Crystal; Space group; System; measured; Method; Remark; Result
Cs2RbTlPd2S4; Cm; -; -; GGA-PBEsol; doubtful; low-frequency dielectric constant 15.0
BiSeBr; P63mc, #186; (0001)-plane biaxial strain: +2.25%; -; r2SCAN+D3(BJ); -; atomic volume 32.5 A^3/atom
CdZn2In2O6; R3m; -; -; HSE; -; "lattice constant a 3.447 Å; lattice constant c 43.17 Å; ρ 6.377 g/cm³; mean distance to the closest neighbouring atom 2.043 Å; d_min(O–first shell) 1.942 Å; maximum distance from O to its first-shell neighbors 2.190 Å"
TaMoZn4; F-43m, #216; -; -; r²SCAN; -; "ρ 10.59 g/cm³; mean distance to the closest neighbouring atom 2.599 Å; lattice constant a 6.963 Å; average of the 16 shortest interatomic distances from the Ta site 2.920 Å"
La2O2Te; P-3m1, #164; -; La2O2Te (I4/mmm): volume 22.26 Å³/atom (diffraction); GGA-PBEsol; -; atomic volume 21.8 A^3/atom
Sr2TaNbO7; Cm, #8; -; -; TPSS; doubtful: it includes the strain energy of another functional's geometry; mixing energy relative to Sr2Nb2O7 and Sr2Ta2O7 in the C2/m structure 0.064 meV/atom
MoRh2; P63/mmc, #194; -; -; GGA-PBEsol; -; "ρλ figure of merit for basal-plane transport 10.06 10⁻¹⁶ Ω m²; ρ_0λ along c 12.23 10⁻¹⁶ Ω m²; Poisson's ratio from the Hill-averaged bulk and shear moduli 0.366; polycrystalline longitudinal sound velocity 5.843 km s⁻¹; S-wave velocity of the polycrystalline material 2.686 km s⁻¹; θ_D from the mean sound velocity 371.3 K"
Li2CdSiSe4; I-42m, #121; -; -; r²SCAN; -; lowest ω_opt(Γ) (< 0 if imaginary) 57.63 cm^-1
Hf2N2Se; Immm, #71; -; -; r²SCAN; -; "ρ 8.886 g/cm³; mean distance to the closest neighbouring atom 2.249 Å; lattice constant a 3.565 Å; cell length b 4.106 Å; lattice constant c 11.85 Å; d_min(Hf–any atom) 2.121 Å"
MgZnHgO3; P2/m; -; -; rMS-RPBEl; -; calculated energy gap 1.03 eV
BeZnSeTe; Pmm2, #25; +3.6% [001] uniaxial strain; -; r²SCAN; -; "lattice constant a 3.935 Å; cell length b 3.962 Å; lattice constant c 5.889 Å; ρ 5.081 g/cm³; mean distance to the closest neighbouring atom 2.395 Å; d_min(Te–first shell) 2.452 Å"
Ta6Cd3Ag; Amm2, #38; -; -; r²SCAN; -; calculated energy gap 0.00 eV
LiAgIn2; Fm-3m, #225; -; -; r²SCAN; -; "ρ 7.239 g/cm³; mean distance to the closest neighbouring atom 2.949 Å; lattice constant a 6.812 Å; average of the 8 shortest interatomic distances from the Ag site 2.949 Å"
InGaZnO4; R3m, #160; -4.5% [11-20] uniaxial strain; -; HSE; -; atomic volume 11.5 A^3/atom
BaMgB2O5; C2; -; -; GGA-PBEsol; -; E_f -2.74 eV atom⁻¹
PdCu3; Pmm2; -; -; AM05; -; E_f -0.06 eV atom⁻¹